## GePd2Si (Pmma, #51)
PET-OMat-S (machine-learned potential) results
remark: without LO-TO splitting
highest phonon wavenumber at q = 0 (without LO–TO splitting): 286 cm^-1

## O6RuSr2Zr (P4/mmm, #123)
SevenNet-l3i5 (machine-learned potential) results
remark: without LO-TO splitting
highest phonon wavenumber at q = 0 (without LO–TO splitting): 820 cm^-1

## BiCl4Cu (C2/m, #12)
PET-OMat-S+D3(BJ) (machine-learned potential) results
remark: without LO-TO splitting
highest phonon wavenumber at q = 0 (without LO–TO splitting): 242 cm^-1

## Nb2S3Se (P3m1, #156)
GFN1-xTB (tight binding) results
remark: without LO-TO splitting
highest phonon wavenumber at q = 0 (without LO–TO splitting): 340 cm^-1

## LiNa5S6 (Amm2, #38)
PET-OMat-S (machine-learned potential) results
remark: without LO-TO splitting
highest phonon wavenumber at q = 0 (without LO–TO splitting): 467 cm^-1

## YAlO3 (yttrium orthoaluminate) (R-3c, #167), -2.4% uniaxial deformation along [0001]
DFT (PBEsol) results
remark: without LO-TO splitting
highest phonon wavenumber at q = 0 (without LO–TO splitting): 778 cm^-1

## Ge5N8Sn (Pm, #6)
PET-MAD-S 1.6 (machine-learned potential) results
remark: without LO-TO splitting
highest phonon wavenumber at q = 0 (without LO–TO splitting): 935 cm^-1

## cubic perovskite cesium calcium chloride (Pm-3m, #221), (110)-plane biaxial strain: +3%
DFT (PBEsol) results
remark: without LO-TO splitting
highest phonon wavenumber at q = 0 (without LO–TO splitting): 261 cm^-1

## CaCdCl4, sheet
MACE-MPA-0 (machine-learned potential) results
remark: without LO-TO splitting
highest phonon wavenumber at q = 0 (without LO–TO splitting): 255 cm^-1

## AgRu3 (Pm-3m, #221), in the Ru3Rh lattice
DFT (PBEsol) results
remark: without LO-TO splitting
highest phonon wavenumber at q = 0 (without LO–TO splitting): 251 cm^-1

## zinc-blende ZnS (F-43m, #216), (111)-plane biaxial strain: +1%
DFT (PBE) results
remark: without LO-TO splitting
highest phonon wavenumber at q = 0 (without LO–TO splitting): 258 cm^-1
expt.: unstrained ZnS (F-43m): highest zone-centre phonon 277 cm⁻¹ (Raman scattering at room temperature)

## Ru2IrNi2Al5 (P4mm)
MACE-MPA-0 (machine-learned potential) results
remark: without LO-TO splitting
highest phonon wavenumber at q = 0 (without LO–TO splitting): 373 cm^-1

## In3Ga4N7 (R3m)
PET-OMAD-S (machine-learned potential) results
remark: without LO-TO splitting
highest phonon wavenumber at q = 0 (without LO–TO splitting): 681 cm^-1

## pyrochlore Lu2O7Zr2 (Fd-3m, #227)
SevenNet-0 (machine-learned potential) results
remark: without LO-TO splitting
highest phonon wavenumber at q = 0 (without LO–TO splitting): 768 cm^-1

## Fe3Co2Pd (P4/mmm)
PET-OMat-S (machine-learned potential) results
remark: without LO-TO splitting
highest phonon wavenumber at q = 0 (without LO–TO splitting): 260 cm^-1

## CdSe2Ta (P-6m2, #187)
SevenNet-0 (machine-learned potential) results
remark: without LO-TO splitting
highest phonon wavenumber at q = 0 (without LO–TO splitting): 258 cm^-1

## erlichmanite (osmium disulfide)
DFT (PBEsol) results
remark: without LO-TO splitting
highest phonon wavenumber at q = 0 (without LO–TO splitting): 467 cm^-1

## TiAg (P4/nmm), on the lattice of TiCu
EAM (force field) results
remark: without LO-TO splitting
highest phonon wavenumber at q = 0 (without LO–TO splitting): 324 cm^-1

## rock-salt NaCl (Fm-3m)
MACE-MPA-0 (machine-learned potential) results
remark: without LO-TO splitting
highest phonon wavenumber at q = 0 (without LO–TO splitting): 146 cm^-1
expt.: NaCl (Fm-3m): highest zone-centre phonon 164 cm⁻¹ (film, far-infrared transmission)

## Ir2Co3AgAl6 (P-3m1)
PET-OMat-S (machine-learned potential) results
remark: without LO-TO splitting
highest phonon wavenumber at q = 0 (without LO–TO splitting): 335 cm^-1

## Pd2AgRu (Fm-3m)
DFT (PBEsol) results
remark: without LO-TO splitting
highest phonon wavenumber at q = 0 (without LO–TO splitting): 193 cm^-1

## C15 yttrium dialuminide
PET-OMAD-S (machine-learned potential) results
remark: without LO-TO splitting
highest phonon wavenumber at q = 0 (without LO–TO splitting): 384 cm^-1

## alpha-tungstic oxide (P4/nmm, #129), (001)-plane biaxial strain: +0.75%
DFT (PBEsol) results
remark: without LO-TO splitting
highest phonon wavenumber at q = 0 (without LO–TO splitting): 1006 cm^-1

## HfS3Se3W2, two-dimensional structure, strained +0.5% along both in-plane axes
SevenNet-0 (machine-learned potential) results
remark: without LO-TO splitting
highest phonon wavenumber at q = 0 (without LO–TO splitting): 360 cm^-1